DFT results

formula  space group  theory  remark  mean atomic volume [Å3/atom]  experiment
Cd4ZnS4Te  C2  r²SCAN  -  25.9  -
MoCo  Pmma, #51  PBEsol  -  12.5  -
Al2GaP3  C2/m  PBEsol  -  16.2  -
MgHfNiCu  F-43m, #216  r²SCAN  -  15.1  -
SrCaAg  C2/m, #12  r²SCAN  -  35.5  -
La2NiTiO6  P2_1/c, #14  r2SCAN+rVV10  -  12.0  -
IrSbS  Pca21  r2SCAN+D3(BJ)  -  18.4  volume 18.23 Å³/atom (diffraction)
Ag3Ga2AlSeS5  P1  PBEsol  -  21.4  -
Cs2TaBr6  Fm-3m, #225  r²SCAN  -  35.4  -
Fe3Si  Fm-3m  MS2  doubtful: the cells may be in different spin or electronic states, so their differences needn't come from the stated change  10.5  volume 11.24 Å³/atom (diffraction)
KCuS  Pnma, #62  PBEsol  -  28.7  -
Mg5AgIn4  P4/mmm  PBEsol  -  21.6  -